Calculated properties

Ga2Al2NP3 (R3m) was studied in GGA-PBEsol, where its lowest zone-center optical phonon frequency (negative if imaginary) equals 67.44 1/cm.
Within LDA, the (110) surface of V2CoPd (P4/mmm) (7.4 Å film) is found to have a near-Fermi-level density of states (DOS, window half-width ≈ 0.2 eV) of 1.165 states/eV per atom.
Within HSE06, Ni substituting for Ir in L10 VIr (P4/mmm) (1 in 16) (remark: doubtful: the cells may differ in a second way, such as a distortion that only some of them made, so their differences needn't come from the stated change) is found to have a near-Fermi-level density of states (DOS, window half-width ≈ 0.4 eV) of 0.592 states/eV per atom.
Within r²SCAN+D3(BJ), a (010)-oriented CNa surface (Immm, No. 71) (16.2 Å film) is found to have a surface energy γ of 0.67 J m-2.
Within GGA-PBEsol, MgCd3Se2Te2 (Cm) is found to have a K0 of 45 GPa.
Within r²SCAN, Sn substituting for In in Ag9ZnIn2 (P4/mmm) (1 in 4) is found to have a unit-cell parameter a of 4.220 Å, a lattice parameter c of 12.00 Å, a mean distance between the dopant and its 12 nearest neighbours of 2.970 Å and a ΔV_atom/V_atom of 0.472 %.
Within r²SCAN, InPd4Bi3 (Imm2) is found to have a mean atomic volume of 21.9 Å³ per atom.
Zr3MoRu2Si3 (Amm2) was studied in MACE-MPA-0 (machine-learned potential) (remark: without LO-TO splitting), where its maximum zone-center phonon frequency (no LO-TO splitting) equals 374 1/cm.
An isolated sheet of GeSb2SeTe3 (Pm, No. 6) (2 layers) was studied in LDA, where its calculated band gap equals 0.00 eV.
Within MS-B86bl, Ba2Fe3O8Y (P4/mmm, No. 123) (remark: not the ground state) is found to have a near-Fermi-level density of states (DOS, window half-width ≈ 0.4 eV) of 0.249 states/eV per atom, a spin polarization near the Fermi level of -45.03 % and a highest spin moment of any atom of 3.961 Bohr magnetons. When it is measured, the ordered moment is 3.49 μB (for Fe, 295 K, neutron powder diffraction).
A neutral Au interstitial in Au5Ag4Zn4 (P-1) (26-atom cell) was studied in LDA (remark: doubtful: the cell, or its vacuum, may be too small for this result), where its near-Fermi-level density of states (DOS, window half-width ≈ 0.4 eV) equals 0.254 states/eV per atom.
Within HISS, Fe substituting for In (site 1 of 8) in In4P3As (Pm) (1 in 16) (remark: doubtful) is found to have a calculated width of the largest electronic gap close to EF of 0.929 eV.